Computed values

We ran MS0 on Fe2PtPdSi2 (P4mm, no. 99) and found that its volume is 12.9 Å³ per atom.
In the lab, CuInO2 (R-3m) shows a volume of 13.60 Å³/atom (diffraction). When delafossite CuInO2 (R-3m, no. 166) is calculated with HSE06, the volume is 13.7 Å³ per atom.
We ran MACE-MPA-0 (machine-learned potential) on TaNbNi3 (P4mm, no. 99) (1/1 superlattice) and found that its volume is 13.9 Å³ per atom.
When AlGaN2 (R3m) (2 + 2 superlattice) is calculated with r2SCAN, the volume is 10.9 Å³ per atom.
In the lab, LiTaO3 (R3c) shows a volume of 10.56 Å³/atom (diffraction). When LiNbO3-type LiTaO3 is calculated with SCAN, the volume is 10.5 Å³ per atom.
We ran PBEsol on WIr5 (Cmmm, no. 65) and found that its volume is 14.3 Å³ per atom.
When TiGaRuIr (F-43m, no. 216) (1/1 superlattice) is calculated with PBEsol, the volume is 13.8 Å³ per atom.
When YGaCO (P63mc, no. 186) is calculated with r2SCAN, the volume is 13.7 Å³ per atom.
When Pb2SeS (P4/mmm) (3 + 3 superlattice) is calculated with LDA, the volume is 25.8 Å³ per atom.
When CsKAgF5 (Pmmm) (1 + 1 superlattice) is calculated with r2SCAN, the volume is 19.9 Å³ per atom.
When TiTaMo4 (F-43m, no. 216) is calculated with PBEsol, the volume is 16.6 Å³ per atom.
When Hf2Zr2C (P4mm) (2 + 2 superlattice) is calculated with PET-OMAD-S (machine-learned potential), the volume is 18.7 Å³ per atom.
When ordered Ag2In0.5Ga0.5 (Amm2, no. 38) (1/1 superlattice) is calculated with PBEsol, the volume is 17.4 Å³ per atom.
When HfTaTeSSe2 (Pm) (2 + 2 superlattice) is calculated with rVV10, the volume is 24.6 Å³ per atom.
We ran PBEsol on LaSmMn2Ga2 (P4mm, no. 99) (1/1 superlattice) and found that its volume is 20.7 Å³ per atom.
We ran r2SCAN on Y6PdPtZn4 (Pmmm, no. 47) (1/1 superlattice) and found that its volume is 22.1 Å³ per atom.